Compound & Symmetry & Method & Remark & Result & lab value \\
\hline
Rb4SnO3 & Cc & r²SCAN+rVV10 & - & tin electric field gradient (Vzz) -14.5 ×10²¹ V/m²; asymmetry parameter η of the Sn EFG tensor 0.25 & - \\
Fe15O16 & P1 & r²SCAN+U & - & electron DOS effective mass 4.6 m_0; effective density of states in the conduction band at room temperature 2.5e+20 cm^-3; energy difference from the first conduction band to the next with the same spin 0.02 eV; E_CBM(opposite spin) − E_CBM 0.17 eV; hole density-of-states effective mass 13 m_0; valence band effective density of states Nv at room temperature 1.2e+21 cm^-3 & - \\
Ti2NbGa & P4/mmm & r²SCAN & - & 3d-projected local density of states at the Fermi level per eV per titanium atom 1.20; 4d-projected local density of states at the Fermi level per eV per niobium atom 1.10; 4s-projected local density of states at the Fermi level per eV per gallium atom 0.016; 4p-projected local density of states at the Fermi level per eV per gallium atom 0.52 & - \\
AuIn2Ga2 & P4/mbm & r²SCAN & - & Au 5d electron count per atom (filled states) 9.6; DOS-weighted average of E − EF over occupied Au 5d states -4.97 eV; In 5s electron count per atom (filled states) 1.3; DOS-weighted average of E − EF over occupied In 5s states -4.34 eV; In 5p electron count per atom (filled states) 1.6; DOS-weighted average of E − EF over occupied In 5p states -4.15 eV & - \\
Nb3Rh & Fm-3m & r²SCAN & - & atomic volume 16.7 Å^3/atom & Nb3Rh (Pm-3n): volume = 16.73 Å³/atom (diffraction) \\
Sc3PdGa3Ge2 & P-62m & r²SCAN & metallic, and in good metals electrons carry most of the heat & electronic heat conductivity λe at room temperature by the Wiedemann–Franz–Lorenz law 13 W/m·K; Pugh's ductility index (B/G) 2.34; longitudinal sound velocity 5.04 km s⁻¹; S-wave velocity VS 2.63 km s⁻¹; average sound velocity 2.95 km s⁻¹; characteristic Debye temperature Θ 338 K; minimal lattice thermal conductivity (k_min) 0.85 W/m·K & - \\
Gd7CoI12 & P1 & r²SCAN+rVV10 & - & computed direct gap Eg^dir 0.17 eV; computed band gap with SOC 0.10 eV & - \\
Cs2KVI6 & C2/m & r²SCAN+U+rVV10 shifted to the HSE06 gap & - & refractive index n (λ → ∞) 1.95; electronic dielectric constant 3.78; real part of the complex refractive index at 589 nm 2.16; long-wavelength birefringence 0.018; birefringence at 589 nm 0.116; direct absorption edge (α = 1 μm⁻¹) 2.16 eV & - \\